Computed values

Crystal, Space group, System, Method, Result, observed
CuGeF₆, No. 2, ε_biax = -1.5% in the (001) plane, HSE06, lattice parameter along the a axis 4.920 angstrom; cell length b 5.080 angstrom; c 5.219 angstrom; density ρ 4.226 g/cm3; average distance from each atom to its closest neighbor 1.813 angstrom; shortest Cu nearest-neighbour distance 1.936 angstrom, -
hexagonal Fe₃Sn, -, +1% axial strain in the [11̄00] direction, r²SCAN, lattice parameter along the a axis 5.519 angstrom; c 4.343 angstrom; density ρ 8.355 g/cm3; average distance from each atom to its closest neighbor 2.542 angstrom; shortest Sn nearest-neighbour distance 2.737 angstrom; maximum first-shell Sn–neighbour separation r_max 2.786 angstrom, "unstrained Fe3Sn (P63/mmc): a = 5.464, c = 4.353 Å (powder, X-ray diffraction)"
CaCoRuGe₂, No. 119, -, r²SCAN, lattice parameter along the a axis 4.091 angstrom; c 10.21 angstrom; density ρ 6.716 g/cm3; average distance from each atom to its closest neighbor 2.538 angstrom, -
Ba2IrO4, I4/mmm, +0.5% biaxial strain in the (110) plane, r²SCAN, lattice parameter along the a axis 4.013 angstrom; c 13.42 angstrom; density ρ 8.156 g/cm3; average distance from each atom to its closest neighbor 2.222 angstrom; shortest Ba nearest-neighbour distance 2.703 angstrom; maximum first-shell Ba–neighbour separation r_max 2.852 angstrom, "unstrained Ba2IrO4 (K2NiF4-type layered perovskite, tetragonal, I4/mmm): a = 4.03, c = 13.333 Å"
La₂NBi, No. 129, -, PBEsol, lattice parameter along the a axis 4.771 angstrom; c 9.416 angstrom; density ρ 7.761 g/cm3; average distance from each atom to its closest neighbor 2.601 angstrom, "a = 4.806, c = 9.483 Å"
VP₄, No. 12, -, r²SCAN, lattice parameter along the a axis 9.994 angstrom; cell length b 3.205 angstrom; c 5.141 angstrom; density ρ 3.725 g/cm3; average distance from each atom to its closest neighbor 2.247 angstrom; β (conventional cell) 108.8 degrees, -
Pd₂AuCu₃, No. 123, -, r²SCAN, lattice parameter along the a axis 3.050 angstrom; c 8.787 angstrom; density ρ 12.20 g/cm3; average distance from each atom to its closest neighbor 2.595 angstrom, -
Y₂CoPtC, No. 123, -, r²SCAN, lattice parameter along the a axis 4.956 angstrom; c 3.563 angstrom; density ρ 8.422 g/cm3; average distance from each atom to its closest neighbor 2.314 angstrom; avg. distance from C to its 2 NNs 1.782 angstrom, -